Crystal; Symmetry; System; Functional; Volume [Å³ per atom]; lab value
triclinic CuMnO2; P-1, #2; at a pressure of 5 GPa; PET-OMat-S (machine-learned potential); 12; CuMnO2 (C2/m) at ambient pressure: volume 11.38 Å³/atom (diffraction)
orthorhombic Pb2ZrSnO6; Pmm2, #25; -; PBE; 15; -